C9H10ClFO2S (P-1): theory against experiment

Volume. Calculations give 10.07 Å³/atom with r²SCAN+rVV10. Measurements give 10.88 Å³/atom (298 K, diffraction).